{"compound": "LiAsSe₂(010)", "space_group": "Cc, No. 9", "system": "8.1 Å thick film", "method": "PET-OMat-S (machine-learned potential)", "specific surface energy [J/m^2]": 0.18}
{"compound": "TlCl", "space_group": "Fm-3m", "system": "(001) surface, 6.5 Å film", "experiment": "bulk TlCl (Pm-3m): band gap = 3.2 eV (single crystal, luminescence excitation spectra)", "method": "PBE0@PBE", "calculated band gap [eV]": 5.05}
{"compound": "Ga₃P₂Sb(112̄0)", "space_group": "P3m1, No. 156", "system": "6.0 Å thick film", "method": "DFT-PBE", "remark": "doubtful: it includes the strain energy of another functional's geometry", "specific surface energy [J/m^2]": 0.52}
{"compound": "VSiC₂(112̄0)", "space_group": "P3m1, No. 156", "system": "6.2 Å thick film", "method": "DFT-PBE", "workfunction [eV]": 4.14}
{"compound": "Nb₂Se₃(010)", "space_group": "P2₁/m, No. 11", "system": "3.4 Å thick film", "method": "DFT-r2SCAN", "remark": "doubtful: it includes the strain energy of another functional's geometry", "specific surface energy [J/m^2]": 0.66}
{"compound": "bcc wolfram(111)", "system": "4.6 Å thick film", "experiment": "W (Im-3m): mean surface energy = 2.8 J/m² (solid-vapor surface)", "method": "DFT (LDA)", "remark": "doubtful: it includes the strain energy of another functional's geometry", "specific surface energy [J/m^2]": 3.91}
{"compound": "PbTe", "space_group": "P63/mmc", "experiment": "PbTe (rocksalt, Fm-3m): smallest direct gap = 0.32 eV (300 K)", "method": "DFT-PBEsol", "remark": "doubtful: the gap is so narrow that the bands may be crossed or inverted", "calculated Eg^dir [eV]": 0.203}
{"compound": "ordered Sn₀.₅Si₀.₅O₂(100)", "space_group": "Pmn2₁, No. 31", "system": "6.0 Å thick film", "method": "DFT-PBEsol", "remark": "doubtful: it includes the strain energy of another functional's geometry", "specific surface energy [J/m^2]": 1.29}
{"compound": "Hf₅ZrTiN₇", "space_group": "R3m, No. 160", "method": "DFT-PBEsol", "remark": "doubtful: it includes the strain energy of another functional's geometry", "formation energy from the elements [eV/atom]": -1.95}
{"compound": "NaTiO2", "space_group": "R3m", "system": "Pb substituting for Ti, 1 in 7", "method": "DFT-r2SCAN", "N(E) within ~0.4 eV of EF [states/eV per atom]": 0.330}
{"compound": "half-Heusler MnPtSn", "space_group": "F4̄3m, No. 216", "experiment": "ordered moment = 3.52 μB (cubic half-Heusler, for Mn, 2 K, powder neutron diffraction)", "method": "DFT-PBEsol", "N(E) within ~0.4 eV of EF [states/eV per atom]": 0.565, "spin polarization near EF [%]": -11.90, "maximum local spin moment [μB]": 3.591}
{"compound": "Al₂FeCo₃", "space_group": "P3̄m1, No. 164", "method": "DFT-PBE", "remark": "doubtful: it includes the strain energy of another functional's geometry", "excess enthalpy over a mechanical mixture of Pm3̄m FeCo and Pm3̄m AlCo [meV per atom]": -7.060}
{"compound": "Zn2SnSiN4", "space_group": "I-4", "method": "GLLB-SC", "calculated band gap [eV]": 2.47}
{"compound": "ordered Ge₀.₅Sn₀.₅O₂", "space_group": "Cmmm, No. 65", "system": "Sb-on-Ge substitution, 1 of 4 replaced", "method": "r2SCAN+D3(BJ)-ATM", "ΔE_sub [eV]": 1.78}
{"compound": "Mg₆SbPAs₂", "space_group": "Fmm2, No. 42", "method": "DFT-PBEsol", "remark": "doubtful", "average electronic part of the relative permittivity": 9.111, "long-wavelength refractive index n∞ averaged over polarisation directions": 3.018}
{"compound": "Zn₃Ge(100)", "space_group": "I4/mmm, No. 139", "system": "6.0 Å thick film", "method": "DFT-PBE", "workfunction [eV]": 4.44}
{"compound": "corundum-type diindium trioxide(0001)", "space_group": "R3̄c, No. 167", "system": "4.9 Å thick film", "method": "rVV10", "remark": "doubtful: it includes the strain energy of another functional's geometry", "specific surface energy [J/m^2]": 1.44}
{"compound": "MgAg₂La(110)", "space_group": "Fm3̄m, No. 225", "system": "10.1 Å thick film", "method": "DFT-PBEsol", "average nearest-neighbor distance [Å]": 2.901, "film thickness t from the outermost nuclear positions [Å]": 8.139, "shortest interatomic distance [Å]": 2.826}
{"compound": "Mo", "space_group": "Im-3m", "system": "(110) surface, 17.9 Å film", "experiment": "work function = 4.95 eV ((110) face)", "method": "PBE+rVV10L", "workfunction [eV]": 4.68}
{"compound": "Hf₃S₅Se", "space_group": "R3, No. 146", "method": "DFT-PBEsol", "remark": "doubtful: it includes the strain energy of another functional's geometry", "formation energy from the elements [eV/atom]": -1.56}
{"compound": "BeMgO₂(112̄0)", "space_group": "P3m1, No. 156", "system": "7.6 Å thick film", "method": "DFT-PBE", "calculated band gap [eV]": 3.39}
{"compound": "C40 vanadium disilicide(0001)", "space_group": "P6₄22, No. 181", "system": "12.6 Å thick film", "method": "PET-OMat-S (machine-learned potential)", "specific surface energy [J/m^2]": 1.98}
{"compound": "SnSi3CGe3", "space_group": "Cm", "system": "(010) surface, 3.8 Å film", "method": "PET-MAD-S 1.6 (machine-learned potential)", "specific surface energy [J/m^2]": 0.97}
{"compound": "Ga₂AlIn₃P₄As₂", "space_group": "Cm, No. 8", "method": "DFT-r2SCAN", "volumetric mass density [g/cm3]": 4.574, "average nearest-neighbor distance [Å]": 2.451, "lattice parameter a [Å]": 17.76, "b [Å]": 4.059, "c lattice constant [Å]": 8.115, "conventional unit cell angle β [°]": 103.1}
{"compound": "C (carbon)", "space_group": "R3̄m, No. 166", "system": "sheet, thickness of 3 layers", "method": "rev-vdW-DF2", "cleavage energy Ecl [J/m^2]": 0.40}
{"compound": "HfSi₂ (hafnium disilicide)", "space_group": "C2/c, No. 15", "method": "DFT-PBEsol", "lattice parameter a [Å]": 3.653, "b [Å]": 14.36, "c lattice constant [Å]": 3.635}
{"compound": "ordered Ge₀.₅Si₀.₅O₂", "space_group": "P4̄2₁m, No. 113", "system": "neutral H interstitial, 24-atom host supercell, chemical potentials taken from the elemental phases", "method": "DFT-PBEsol", "defect formation enthalpy ΔHf [eV]": 2.71}
{"compound": "CsSrBr₃ (cesium strontium bromide)", "space_group": "Pnma, No. 62", "system": "(001) surface, 8.1 Å thick film", "method": "rSCAN", "remark": "doubtful: it includes the strain energy of another functional's geometry", "specific surface energy [J/m^2]": 0.22}
{"compound": "KAuO₂ (potassium aurate(III))", "space_group": "P2₁/c, No. 14", "method": "DFT-PBEsol", "polycrystalline transverse sound velocity [km s⁻¹]": 1.855, "Debye temperature derived from elastic moduli [K]": 245.9}
{"compound": "CaF₂ (calcium difluoride)", "system": "(111) film, ≈9 Å thick, F → Cl substitution at the outermost F sites", "method": "DFT-PBEsol", "IP [eV]": 8.54}
{"compound": "In₃Ga₂Sb₂As₃", "space_group": "Cm, No. 8", "system": "neutral In-on-Ga antisite defect (next to 1 As and 3 Sb), 30-atom host supercell, chemical potentials taken from the elemental phases", "method": "r2SCAN+rVV10", "remark": "doubtful: it includes the strain energy of another functional's geometry", "defect formation enthalpy ΔHf [eV]": -0.02}
{"compound": "TiTaGe2Si2", "space_group": "F222", "system": "(110) surface, 6.3 Å film", "method": "vdW-DF", "N(E) within ~0.2 eV of EF [states/eV per atom]": 0.541}